{"formula": "mullite-type AlBO4Pb", "xc": "AM05", "B_0 [GPa]": 74}
{"formula": "half-Heusler niobium iron antimonide", "xc": "r2SCAN+D3", "B_0 [GPa]": 185}
{"formula": "rock salt lanthanum monosulfide", "expt.": "bulk modulus 89 GPa (powder, synchrotron X-ray diffraction in a diamond anvil cell)", "xc": "rev-vdW-DF2", "B_0 [GPa]": 86}
{"formula": "rhombohedral K2Mg(CO3)2 (potassium magnesium carbonate)", "sg": "R-3m, No. 166", "case": "at the r2SCAN geometry", "expt.": "bulk modulus 57 GPa (single crystal, synchrotron single-crystal XRD in a diamond-anvil cell)", "xc": "AFQMC, under hydrostatic pressure", "remark": "in a supercell of 11 atoms, carried to the infinite crystal by the RPA", "B_0 [GPa]": 56}
{"formula": "α-titanium", "expt.": "bulk modulus 101.3 GPa (298 K, ultrasonic sound velocities)", "xc": "r2SCAN+D4", "B_0 [GPa]": 118}
{"formula": "chalcopyrite cadmium silicon phosphide", "expt.": "bulk modulus 97 GPa (chalcopyrite)", "xc": "RPBE", "B_0 [GPa]": 69}
{"formula": "γ-CuI", "sg": "F-43m", "expt.": "bulk modulus 35.5 GPa", "xc": "rVV10", "B_0 [GPa]": 42}
{"formula": "EuB6", "sg": "Pm-3m", "expt.": "bulk modulus 157 GPa (single crystal, 298 K, X-ray compression)", "xc": "r2SCAN0", "B_0 [GPa]": 158}
{"formula": "clinopyroxene CaFeO6Si2", "expt.": "bulk modulus 120 GPa (hedenbergite)", "xc": "PBE+D3", "B_0 [GPa]": 118}
{"formula": "rhombohedral Bi2Te3", "sg": "R-3m", "expt.": "bulk modulus 37.4 GPa (at room temperature)", "xc": "PBEsol", "B_0 [GPa]": 34}
{"formula": "rock salt silver bromide", "sg": "Fm-3m, No. 225", "expt.": "bulk modulus 40.5 GPa (300 K)", "xc": "optB86b-vdW", "B_0 [GPa]": 47}
{"formula": "orthorhombic CoP (cobalt monophosphide)", "sg": "Pnma, No. 62", "xc": "r2SCANh", "B_0 [GPa]": 208}